Computed values

| Formula | Symmetry | Case | Functional | Remark | Result | experimental value |
|---|---|---|---|---|---|---|
| WHfS4 | #35 | - | r2SCAN+D3(BJ) | - | D_calc 6.789 g/cm^3; average nearest-neighbor distance 2.441 Å; unit cell dimension a 3.310 Å; lattice constant b 12.43 Å; c 5.831 Å; mean interatomic distance between hafnium and its 6 nearest neighbouring atoms 2.522 Å | - |
| NiPtCu6 | I4mm | 1 + 1 superlattice | PBEsol | - | formation energy per atom -0.06 eV atom⁻¹ | - |
| CuCo2Sn | #123 | - | r2SCAN | doubtful: it relaxed to a cell whose proportions differ from the given one's by over 8% | total magnetic moment per atom 0.79 Bohr magnetons per atom | - |
| Ir2Sn2SeS | Pc | 2 + 2 superlattice | PBEsol | - | atomic volume 19.3 Å³/atom | - |
| Ba2CPNBr2 | #8 | - | MS2 | - | formation energy per atom -1.38 eV atom⁻¹ | - |
| Rb2K2AgAuP2 | #6 | 2 + 2 superlattice | PET-OMat-S (machine-learned potential) | - | bulk modulus B_0 19 GPa | - |
| LaIrAs | #109 | - | vdW-DF-cx | doubtful: it includes the strain energy of another functional's geometry | formation energy per atom -0.95 eV atom⁻¹ | - |
| Ni2Au | P-3m1 | - | PBEsol | - | total magnetic moment per atom 0.39 Bohr magnetons per atom | - |
| CsZnAs | P63/mmc | - | WC | doubtful: it includes the strain energy of another functional's geometry | formation energy per atom -0.43 eV atom⁻¹ | - |
| Y2FeAg | #123 | - | LDA | doubtful: it includes the strain energy of another functional's geometry | formation energy per atom -0.14 eV atom⁻¹ | - |
| CoTeS | #31 | - | PBEsol | - | atomic volume 17.1 Å³/atom | - |
| Sr3Zn | #123 | - | PBEsol | - | atomic volume 39.3 Å³/atom | - |
| TaNbNi3 | #11 | 2 + 2 superlattice | MACE-MPA-0 (machine-learned potential) | - | isotropic shear modulus μ (Hill approximation) 70.73 GPa; Young's modulus E in the Hill approximation 186.5 GPa; polycrystalline Poisson's ratio ν (Hill average) 0.319; longitudinal wave velocity of the polycrystalline aggregate 4.966 km/s; polycrystalline transverse sound velocity 2.562 km/s; Debye characteristic temperature from elastic data 355.5 K | - |
| Ta2NbMo3 | #166 | - | PBEsol | - | density of states within about 0.4 eV of the Fermi energy 0.805 states/eV per atom | - |
| Heusler MnCo2Si | - | - | r2SCAN | - | atomic volume 10.9 Å³/atom | volume 11.09 Å³/atom (diffraction) |
| MgYCuP2 | #156 | - | PET-OMAD-S (machine-learned potential) | - | formation energy per atom -0.95 eV atom⁻¹ | - |